First-principles data

| compound | space group | case | method | result | observed |
|---|---|---|---|---|---|
| Ru4AcB4 | P42/n, #86 | - | DFT (r2SCAN) | theoretical bandgap energy 0.0 eV | - |
| AlB2-type ZrB2 | P6/mmm | - | DFT (r2SCAN) | mean atomic volume 10 Å³/atom | volume = 10.18 Å³/atom (diffraction) |
| SiC: 4H-SiC with 2 Al, 1 C and 1 N added, and 2 Si removed, in charge state −2, structure c57849 | - | - | PBEsol | energy referenced to the starting point -1.12 eV | - |
| LiAlSi2N4 | I-4 | - | DFT (r2SCAN) | incompressibility 203 GPa | - |
| Pb3O2Se | C2/m, #12 | - | DFT (r2SCAN) | net magnetic moment μ 0.0 μ_B/atom | - |
| Heusler SnCuRh2 | - | - | DFT (r2SCAN) | net magnetic moment μ 0.0 μ_B/atom | - |
| Mo2N3 | C2/m, #12 | (023) slab | DFT (r2SCAN) | specific surface energy 2.4 J m⁻² | - |
| MgK2O2 | Ibam, #72 | - | DFT (r2SCAN) | theoretical bandgap energy 3.4 eV | - |
| HoOF | R-3m | - | DFT-PBEsol | ΔE(f → empty bands) in the Hubbard-I limit 7.2 eV | - |
| ZrCu2GeS4 | P3m1, #156 | - | DFT-PBE | net magnetic moment μ 0.0 μ_B/atom | - |
| MnP-type tungsten phosphide | Pnma, #62 | - | DFT (r2SCAN) | average surface energy of the equilibrium crystal shape 1.64 J m⁻²; proportion of the equilibrium particle surface occupied by the dominant facet type 50 %; equilibrium morphology flatness 1.09; elongation of the equilibrium morphology 1.01; sphericity of the Wulff shape 0.89; formation energy E_f of 5 nm NPs -0.193 eV per atom | - |
| CdPbI4 | C2/m, #12 | - | r2SCAN+rVV10 | crystallographic density Dx 5.82 g cm⁻³; decomposition energy (negative if stable) 15 meV/atom; cohesion energy 2.41 eV per atom | - |